We ran GGA-PBEsol on cubic LaLi (Pm3̄m) (remark: without LO-TO splitting) and found that its highest optical phonon frequency at Γ is 311 1/cm. We ran Stillinger-Weber (force field) on orthorhombic ordered Cd₀.₈Hg₀.₂S (Imm2) (+3% (001) biaxial strain) (remark: without LO-TO splitting) and found that its highest optical phonon frequency at Γ is 374 1/cm. We ran GGA-PBE on AlH3 (R-3c) (-1.6% biaxial strain in the (0001) plane) (remark: without LO-TO splitting) and found that its highest optical phonon frequency at Γ is 1976 1/cm. We ran GGA-PBEsol on monoclinic TaZrW₂ (P2/m) (remark: without LO-TO splitting) and found that its highest optical phonon frequency at Γ is 230 1/cm. When trigonal ordered In₀.₅Ga₀.₅N (P3m1) (+1.5% (101̄0) biaxial strain) is calculated with PET-MAD-S 1.6 (machine-learned potential) (remark: without LO-TO splitting), the highest optical phonon frequency at Γ is 639 1/cm. When Ge3Si7 (R3m) is calculated with MACE-MPA-0 (machine-learned potential) (remark: without LO-TO splitting), the highest optical phonon frequency at Γ is 416 1/cm. In experiments on Ge3Si7 (alloy, Fd-3m), the highest zone-centre phonon is 499 cm⁻¹ (film, Raman). We ran r2SCAN meta-GGA on orthorhombic Ba₂OI₂ (Ibam) (remark: without LO-TO splitting) and found that its highest optical phonon frequency at Γ is 384 1/cm. We ran GGA-PBEsol on chalcopyrite CdGeAs2 (I-42d) (remark: without LO-TO splitting) and found that its highest optical phonon frequency at Γ is 261 1/cm. In experiments on it, the highest zone-centre phonon is 273.7 cm⁻¹ (room-temperature micro-Raman). When a nanosheet of aluminum bromide is calculated with PET-OMat-S (machine-learned potential) (remark: without LO-TO splitting), the highest optical phonon frequency at Γ is 389 1/cm. We ran SevenNet-l3i5 (machine-learned potential) on trigonal ordered Ge₀.₂₅Si₀.₇₅ (P3m1) (at 2 GPa) (remark: without LO-TO splitting) and found that its highest optical phonon frequency at Γ is 434 1/cm. When Ge0.25Si0.75 (diamond-type random alloy, Fd-3m) is measured, the highest zone-centre phonon is 502 cm⁻¹ (film, 300 K, Raman scattering). We ran GGA-PBE on PbFCl-type lanthanum oxyiodide (P4/nmm) (remark: without LO-TO splitting) and found that its highest optical phonon frequency at Γ is 459 1/cm. When hexagonal TiReSi (P6̄2m) is calculated with r2SCAN meta-GGA (remark: without LO-TO splitting), the highest optical phonon frequency at Γ is 483 1/cm. We ran PBEsol+D3 on tetragonal Zn₃SeTe₂ (I4̄m2) (remark: without LO-TO splitting) and found that its highest optical phonon frequency at Γ is 213 1/cm. When cubic VSi (Fm3̄m) is calculated with GGA-PBEsol (remark: without LO-TO splitting), the highest optical phonon frequency at Γ is 414 1/cm. We ran SevenNet-l3i5 (machine-learned potential) on orthorhombic NbHf₃O₈ (C222) (remark: without LO-TO splitting) and found that its highest optical phonon frequency at Γ is 756 1/cm. We ran MACE-MPA-0 (machine-learned potential) on Au2CdMnCl6 (R3) (remark: doubtful: it relaxed to a cell whose proportions differ from the given one's by over 8%; without LO-TO splitting) and found that its highest optical phonon frequency at Γ is 236 1/cm.